Simulation summary

[r²SCAN] monoclinic ErLiO2: highest Γ-point phonon frequency without LO–TO splitting = 658 1/cm, dS/dΩ of the strongest Raman line within 120–400 cm⁻¹ = 8.2 10⁻⁹ per cm and steradian, area of the dominant Raman band in the 120–400 cm⁻¹ window normalised to the whole-spectrum area = 7 %, differential Raman cross-section per unit volume summed over all non-LO lines between 120 and 400 cm⁻¹ = 38.2 10⁻⁹ per cm and steradian
[r²SCAN] ZrCa2O4 (Pbam): highest Γ-point phonon frequency without LO–TO splitting = 653 1/cm, frequency of the most intense Raman mode in the 120–400 cm⁻¹ range = 351 1/cm, dS/dΩ of the strongest Raman line within 120–400 cm⁻¹ = 32.0 10⁻⁹ per cm and steradian, area of the dominant Raman band in the 120–400 cm⁻¹ window normalised to the whole-spectrum area = 14 %, differential Raman cross-section per unit volume summed over all non-LO lines between 120 and 400 cm⁻¹ = 105.5 10⁻⁹ per cm and steradian
[r²SCAN] chromium sulfide bromide (CrSBr) (F-43m): highest Γ-point phonon frequency without LO–TO splitting = 352 1/cm, strongest IR peak intensity normalized to the sum of all IR intensities = 52 %, IIR of the most intense line = 268 km/mol per formula unit, volume-normalized sum of all IR mode intensities = 7.55 km/mol per Å³, frequency of the most intense IR-active mode = 324 1/cm [expt.: CrSBr (orthorhombic layered, Pmmn): highest zone-centre phonon = 367.5 cm⁻¹ (single crystal, Raman scattering)]
[r²SCAN] zircon-type ScVO4 (I41/amd): highest Γ-point phonon frequency without LO–TO splitting = 938 1/cm, dS/dΩ of the strongest Raman line within 700–1400 cm⁻¹ = 460.4 10⁻⁹ per cm and steradian, area of the dominant Raman band in the 700–1400 cm⁻¹ window normalised to the whole-spectrum area = 22 %, differential Raman cross-section per unit volume summed over all non-LO lines between 700 and 1400 cm⁻¹ = 925.4 10⁻⁹ per cm and steradian [expt.: highest zone-centre phonon = 914.2 cm⁻¹ (powder, Raman)]
[r²SCAN] BaFe2O4 (Cmc21): highest Γ-point phonon frequency without LO–TO splitting = 759 1/cm, strongest IR peak intensity normalized to the sum of all IR intensities = 23 %, IIR of the most intense line = 979 km/mol per formula unit, volume-normalized sum of all IR mode intensities = 39.29 km/mol per Å³, frequency of the most intense IR-active mode = 611 1/cm
[r²SCAN] NdCuO2 (R-3m): highest Γ-point phonon frequency without LO–TO splitting = 665 1/cm, frequency of the most intense Raman mode in the 120–400 cm⁻¹ range = 358 1/cm, dS/dΩ of the strongest Raman line within 120–400 cm⁻¹ = 163.7 10⁻⁹ per cm and steradian, area of the dominant Raman band in the 120–400 cm⁻¹ window normalised to the whole-spectrum area = 82 %, differential Raman cross-section per unit volume summed over all non-LO lines between 120 and 400 cm⁻¹ = 163.7 10⁻⁹ per cm and steradian
[r²SCAN] LiKSi2O5 (P21): highest Γ-point phonon frequency without LO–TO splitting = 1099 1/cm, frequency of the most intense Raman mode in the 700–1400 cm⁻¹ range = 1098 1/cm, dS/dΩ of the strongest Raman line within 700–1400 cm⁻¹ = 6.9 10⁻⁹ per cm and steradian, area of the dominant Raman band in the 700–1400 cm⁻¹ window normalised to the whole-spectrum area = 10 %, differential Raman cross-section per unit volume summed over all non-LO lines between 700 and 1400 cm⁻¹ = 14.6 10⁻⁹ per cm and steradian
[r²SCAN+rVV10] Cs3PdF5 (P4/mbm): highest Γ-point phonon frequency without LO–TO splitting = 534 1/cm
[r²SCAN] aluminate sodalite Al6Ca4O12Te: highest Γ-point phonon frequency without LO–TO splitting = 914 1/cm, frequency of the most intense Raman mode in the 120–400 cm⁻¹ range = 144 1/cm, dS/dΩ of the strongest Raman line within 120–400 cm⁻¹ = 61.4 10⁻⁹ per cm and steradian, area of the dominant Raman band in the 120–400 cm⁻¹ window normalised to the whole-spectrum area = 37 %, differential Raman cross-section per unit volume summed over all non-LO lines between 120 and 400 cm⁻¹ = 114.0 10⁻⁹ per cm and steradian
[r²SCAN] NiCaGe2 (Cmcm): highest Γ-point phonon frequency without LO–TO splitting = 276 1/cm, lowest optical phonon frequency = 82 1/cm, root-mean-square vibrational frequency = 174.3 1/cm
[r²SCAN] CsN (P-1): highest Γ-point phonon frequency without LO–TO splitting = 1652 1/cm, dS/dΩ of the strongest Raman line within 700–1400 cm⁻¹ = 0.0 10⁻⁹ per cm and steradian, differential Raman cross-section per unit volume summed over all non-LO lines between 700 and 1400 cm⁻¹ = 0.0 10⁻⁹ per cm and steradian
[r²SCAN] Lu2O4 (C2/m): highest Γ-point phonon frequency without LO–TO splitting = 914 1/cm, frequency of the most intense Raman mode in the 120–400 cm⁻¹ range = 385 1/cm, dS/dΩ of the strongest Raman line within 120–400 cm⁻¹ = 135.9 10⁻⁹ per cm and steradian, area of the dominant Raman band in the 120–400 cm⁻¹ window normalised to the whole-spectrum area = 14 %, differential Raman cross-section per unit volume summed over all non-LO lines between 120 and 400 cm⁻¹ = 212.4 10⁻⁹ per cm and steradian
[r²SCAN] γ-TeO2 (P212121): highest Γ-point phonon frequency without LO–TO splitting = 812 1/cm, frequency of the most intense Raman mode in the 120–400 cm⁻¹ range = 183 1/cm, dS/dΩ of the strongest Raman line within 120–400 cm⁻¹ = 322.7 10⁻⁹ per cm and steradian, area of the dominant Raman band in the 120–400 cm⁻¹ window normalised to the whole-spectrum area = 12 %, differential Raman cross-section per unit volume summed over all non-LO lines between 120 and 400 cm⁻¹ = 700.0 10⁻⁹ per cm and steradian [expt.: TeO2 (alpha-TeO2 tetragonal, P41212): highest zone-centre phonon = 784 cm⁻¹ (single crystal, polarized Raman)]
[r²SCAN] ZrO2 (P42/nmc): highest Γ-point phonon frequency without LO–TO splitting = 647 1/cm, frequency of the most intense Raman mode in the 120–400 cm⁻¹ range = 300 1/cm, dS/dΩ of the strongest Raman line within 120–400 cm⁻¹ = 388.2 10⁻⁹ per cm and steradian, area of the dominant Raman band in the 120–400 cm⁻¹ window normalised to the whole-spectrum area = 52 %, differential Raman cross-section per unit volume summed over all non-LO lines between 120 and 400 cm⁻¹ = 504.6 10⁻⁹ per cm and steradian [expt.: highest zone-centre phonon = 648 cm⁻¹ (tetragonal, powder, Raman spectroscopy)]
[r²SCAN] Sc5CO5 (C2/m): highest Γ-point phonon frequency without LO–TO splitting = 650 1/cm
[r²SCAN] cubic BAs (F-43m): highest Γ-point phonon frequency without LO–TO splitting = 698 1/cm, dS/dΩ of the strongest Raman line within 700–1400 cm⁻¹ = 0.0 10⁻⁹ per cm and steradian, differential Raman cross-section per unit volume summed over all non-LO lines between 700 and 1400 cm⁻¹ = 0.0 10⁻⁹ per cm and steradian [expt.: highest zone-centre phonon = 698 cm⁻¹ (zinc blende, single crystal, 294 K, Raman spectroscopy)]
[r²SCAN] β-silicon nitride: highest Γ-point phonon frequency without LO–TO splitting = 1068 1/cm, dS/dΩ of the strongest Raman line within 700–1400 cm⁻¹ = 4.45 10⁻⁹ per cm and steradian, area of the dominant Raman band in the 700–1400 cm⁻¹ window normalised to the whole-spectrum area = 11 %, differential Raman cross-section per unit volume summed over all non-LO lines between 700 and 1400 cm⁻¹ = 16.8 10⁻⁹ per cm and steradian [expt.: highest zone-centre phonon = 1047 cm⁻¹ (Raman)]